| Formula | Space group | Theory | Result | expt. |
|---|---|---|---|---|
| ZrFe₄B | P6/mmm | DFT-r2SCAN | B atomic magnetic moment μ(B) -0.15 Bohr magnetons | - |
| Ni₃Ru₂Pt₄ | C2/m | DFT-r2SCAN | Ru atomic magnetic moment μ(Ru) 0.93 Bohr magnetons | - |
| Rb₂U₃PuO₁₂ | R-3m | r2SCAN+U | Pu atomic magnetic moment μ(Pu) 3.54 Bohr magnetons | - |
| RbCeRuH6 | F-43m | DFT-r2SCAN | Ce atomic magnetic moment μ(Ce) 0.98 Bohr magnetons | - |
| Ba₂EuCl₇ | P2₁/c | r2SCAN+rVV10 | Eu atomic magnetic moment μ(Eu) 6.16 Bohr magnetons | - |
| SrPb2PuO6 | C2/m | DFT-r2SCAN | Pu atomic magnetic moment μ(Pu) 1.84 Bohr magnetons | - |
| Ba2SrZn2Ga2 | R-3m | r2SCAN+rVV10 | Ga atomic magnetic moment μ(Ga) -0.05 Bohr magnetons | - |
| YCrPoO₆ | P-31c | DFT-r2SCAN | O atomic magnetic moment μ(O) 0.00 Bohr magnetons | - |
| FrAuUSe₃ | Cmcm | r2SCAN+rVV10 | Au atomic magnetic moment μ(Au) -0.04 Bohr magnetons; U atomic magnetic moment μ(U) 2.03 Bohr magnetons | - |
| NpB₂ | P6/mmm | DFT-r2SCAN | Np atomic magnetic moment μ(Np) 2.63 Bohr magnetons; B atomic magnetic moment μ(B) -0.05 Bohr magnetons | - |
| La₄YAg | P4/mmm | DFT-r2SCAN | Y atomic magnetic moment μ(Y) -0.65 Bohr magnetons; Ag atomic magnetic moment μ(Ag) -0.03 Bohr magnetons | - |
| Na₃Cr₂TiSe₆ | C2/m | DFT-r2SCAN | Cr atomic magnetic moment μ(Cr) 2.99 Bohr magnetons; Ti atomic magnetic moment μ(Ti) 0.85 Bohr magnetons | - |
| PuSe₂Cl₄ | P-1 | r2SCAN+rVV10 | Pu atomic magnetic moment μ(Pu) 4.21 Bohr magnetons | - |
| GdOsB2 | Pnma | DFT-r2SCAN | Gd atomic magnetic moment μ(Gd) 6.97 Bohr magnetons; Os atomic magnetic moment μ(Os) -0.12 Bohr magnetons; B atomic magnetic moment μ(B) -0.03 Bohr magnetons | - |
| KAgCrBr₆ | P312 | r2SCAN+U+rVV10 | Ag atomic magnetic moment μ(Ag) -0.28 Bohr magnetons; Cr atomic magnetic moment μ(Cr) 2.90 Bohr magnetons; Br atomic magnetic moment μ(Br) -0.12 Bohr magnetons | - |
| WCo₈ | I4/mmm | DFT-r2SCAN | W atomic magnetic moment μ(W) -0.35 Bohr magnetons | - |
| V₂MoCr₃ | Cmmm | DFT-r2SCAN | V atomic magnetic moment μ(V) -1.09 Bohr magnetons; Mo atomic magnetic moment μ(Mo) -0.65 Bohr magnetons | - |
| CsUVBr₆ | P312 | r2SCAN+U+rVV10 | U atomic magnetic moment μ(U) 2.77 Bohr magnetons; V atomic magnetic moment μ(V) 2.60 Bohr magnetons | - |
| NaGdFeH6 | F-43m | DFT-r2SCAN | Gd atomic magnetic moment μ(Gd) 6.92 Bohr magnetons; Fe atomic magnetic moment μ(Fe) -0.06 Bohr magnetons | - |
| Na3Pu2TiS6 | C2/m | DFT-r2SCAN | Pu atomic magnetic moment μ(Pu) 4.71 Bohr magnetons; Ti atomic magnetic moment μ(Ti) 0.86 Bohr magnetons | - |
| Cs3AgMg2Br9 | P-3m1 | r2SCAN+rVV10 | Ag atomic magnetic moment μ(Ag) 0.27 Bohr magnetons | - |
| IrPd₅ | P-6m2 | DFT-r2SCAN | Ir atomic magnetic moment μ(Ir) 0.66 Bohr magnetons | - |
| GdCrO4 | I4122 | r2SCAN+U | Gd atomic magnetic moment μ(Gd) 6.89 Bohr magnetons; Cr atomic magnetic moment μ(Cr) 0.80 Bohr magnetons | GdCrO4 (I41/amd): ordered moment = 6.8 μB (for Gd, 2 K, neutron powder diffraction), ordered moment = 1 μB (for Cr, 2 K, neutron powder diffraction) |
| RbLiPuCl6 | P-31c | r2SCAN+rVV10 | Pu atomic magnetic moment μ(Pu) 3.85 Bohr magnetons | - |
| V6NiGa | Pm-3 | DFT-r2SCAN | V atomic magnetic moment μ(V) 0.32 Bohr magnetons; Ni atomic magnetic moment μ(Ni) 0.30 Bohr magnetons | - |
| Ga₂AmCl₈ | P2/c | r2SCAN+rVV10 | Am atomic magnetic moment μ(Am) 6.60 Bohr magnetons | - |
| NpP₂IO₈ | P-1 | DFT-r2SCAN | I atomic magnetic moment μ(I) 0.08 Bohr magnetons | - |
| ScRuCu₂ | P4/mmm | DFT-r2SCAN | Ru atomic magnetic moment μ(Ru) 0.50 Bohr magnetons | - |
| Rb₃U₂TiS₆ | C2/m | r2SCAN+rVV10 | U atomic magnetic moment μ(U) 2.33 Bohr magnetons; Ti atomic magnetic moment μ(Ti) 1.24 Bohr magnetons | - |
| La₂CoAgGa | P2₁/m | DFT-r2SCAN | Co atomic magnetic moment μ(Co) 1.35 Bohr magnetons | - |
| Mn₂Pt₉Sn | P4/mmm | DFT-r2SCAN | Mn atomic magnetic moment μ(Mn) 4.10 Bohr magnetons | - |
| GdPuCl₆ | C2 | r2SCAN+rVV10 | Gd atomic magnetic moment μ(Gd) 6.94 Bohr magnetons; Pu atomic magnetic moment μ(Pu) -4.70 Bohr magnetons | - |